We ran evGW@r2SCAN on WSe2 (P-6m2) (at a pressure of 8 GPa) and found that its calculated smallest direct gap is 2.582 eV. Experimentally, WSe2 (P63/mmc) at ambient pressure has a smallest direct gap of 1.62 eV (spectroscopic ellipsometry).
When Co5Cu (P-6m2) is calculated with PET-OMat-S (machine-learned potential), the elastic constant C44 is 65.87 GPa, the Poisson's ratio (Hill average) is 0.291, the longitudinal speed of sound in a polycrystal is 5.531 km/s, the transverse speed of sound in a polycrystal is 3.005 km/s and the elastic Debye temperature is 449.0 K.
We ran optB86b-vdW on CrTe (I-4m2) (remark: not the ground state) and found that its volume is 25.8 Å³ per atom. In experiments on CrTe (P63/mmc), the volume is 21.31 Å³/atom (diffraction).
When FeB (P-6m2) is calculated with HSE12s, the density of states within about 0.2 eV of the Fermi level is 0.277 states/eV per atom and the mean Fermi velocity is 5.590 10⁵ m/s.
We ran rVV10 on Ge4H8N2S2 (C2/c) and found that its volume is 14.3 Å³ per atom.
We ran PET-MAD-S 1.6 (machine-learned potential) on BaRa2Al3Si3H3 (R3) and found that its formation energy is -0.44 eV per atom.
When Zn2LaBiO6 (R-3) ([11-20]–[1-100] shear strain: +5.4%) is calculated with HSE06, the mean distance to the nearest neighbour is 2.044 Å, the shortest distance from La to its first shell of neighbours is 2.406 Å and the longest distance from La to its first shell of neighbours is 2.464 Å.
When Pt5Zn (P4/mmm) is calculated with r²SCAN, the density is 19.30 g/cm³, the mean distance to the nearest neighbour is 2.719 Å, the lattice constant a is 2.776 Å, the lattice constant c is 11.62 Å and the mean distance from the Zn site to its 12 nearest neighbours is 2.700 Å.
We ran r²SCAN on Tl2PdF3I (Amm2) and found that its volume is 22.7 Å³ per atom.
We ran HSE06 on KUF6 (R-3) (remark: doubtful; without LO-TO splitting) and found that its highest zone-center phonon frequency is 616 cm⁻¹.
When Ba7Sb3N2 (I4/mmm) is calculated with GGA-PBEsol, the volume is 33.9 Å³ per atom.
When AuCu5 (P2_1/m) (fixed AuZn5 cell) is calculated with r²SCAN, the mean distance to the nearest neighbour is 2.615 Å and the mean distance from the Cu site to its 12 nearest neighbours is 2.765 Å.
We ran GGA-PBEsol on Co4Ga (I4/m) (-2.4% (001) biaxial strain) and found that its lattice constant a is 5.413 Å, its lattice constant c is 3.626 Å, its density is 9.547 g/cm³, its mean distance to the nearest neighbour is 2.380 Å, its shortest distance from Ga to its first shell of neighbours is 2.445 Å and its longest distance from Ga to its first shell of neighbours is 2.496 Å.
When CoPt7 (Fm-3m) (+2% (001) biaxial strain) is calculated with PBEsol+DMFT, the largest lasting moment of a d shell in the paramagnet is 1.905 μB and the largest instantaneous moment of a d shell is 2.019 μB.
When UFe4Al (F-43m) is calculated with rVV10 (remark: doubtful), the density of states within about 0.2 eV of the Fermi level is 1.877 states/eV per atom, the spin polarisation near the Fermi level is -59.27 % and the largest spin moment on one atom is 1.559 μB.
We ran PET-OMat-S (machine-learned potential) on Nb4AlGeC2 (P-6m2) and found that its formation energy is -0.55 eV per atom.
When TaNb2VO10 (Cm) (at a pressure of 6 GPa) is calculated with r²SCAN, the hole mass (harmonic mean over directions) is 1.781 m_e.
When C14H14N4O4 (P-1) (at a pressure of 2 GPa) is calculated with RS-DDH, the calculated smallest direct gap is 4.271 eV.
When TiCr2AlC2 (P6_3/mmc) (under uniaxial strain of +2% in the [0001] direction, other dimensions fixed) is calculated with HSE06, the calculated band gap is 0.00 eV.
We ran LAK on Sn7Pb6Si (R3m) and found that its density of states within about 0.4 eV of the Fermi level is 0.170 states/eV per atom.
When Nb4CN3 (Cmmm) is calculated with PET-MAD-S 1.6 (machine-learned potential), the shear modulus (Hill average) is 117.9 GPa, the Young's modulus (Hill average) is 307.3 GPa, the Poisson's ratio (Hill average) is 0.303, the longitudinal speed of sound in a polycrystal is 7.210 km/s, the transverse speed of sound in a polycrystal is 3.829 km/s and the elastic Debye temperature is 573.0 K.
We ran GGA-PBEsol on Pt5S (C2/m) and found that its formation energy is 0.06 eV per atom.
We ran r²SCAN on Pb4HgS5 (R-3m) and found that its calculated band gap is 0.82 eV.
When In2Cu2BiSb (P-4m2) (at a pressure of 4 GPa) is calculated with LDA, the calculated band gap is 0.00 eV.
When PtMo2Se4Te2 (P-6m2) is calculated with rev-vdW-DF2, the volume is 22.7 Å³ per atom.
When LaIr3Ni2 (P6/mmm) is calculated with MACE-MPA-0 (machine-learned potential), the bulk modulus is 183 GPa.
We ran rVV10 on Y4SeS2 (R-3m) and found that its density of states within about 0.2 eV of the Fermi level is 0.541 states/eV per atom, its shear modulus (Hill average) is 38.13 GPa, its Young's modulus (Hill average) is 97.47 GPa, its elastic constant C11 is 128.2 GPa, its elastic constant C12 is 30.92 GPa and its elastic constant C13 is 56.00 GPa.
We ran HSE06 on MoVTe4 (P-3m1) (-2% (0001) biaxial strain) and found that its net magnetic moment is 0.17 μB per atom.
We ran rVV10 on C18H14O2Se2 (P-1) (remark: doubtful) and found that its hole mass (harmonic mean over directions) is 1.450 m_e.
When Sc2VAlO6 (R3) is calculated with SevenNet-l3i5 (machine-learned potential), the elastic constant C11 is -3478 GPa, the elastic constant C12 is 3950 GPa, the elastic constant C13 is 122.7 GPa, the elastic constant C33 is 234.4 GPa and the elastic constant C44 is -9298 GPa.
We ran HSE06 on ScNbCo4 (F-43m) (remark: doubtful: it includes the strain energy of another functional's geometry) and found that its formation energy is 0.33 eV per atom.
We ran HSE06 on AgAu2InBi2 (P-4m2) (on the lattice of AgAu2InSb2) and found that its density of states within about 0.2 eV of the Fermi level is 0.259 states/eV per atom.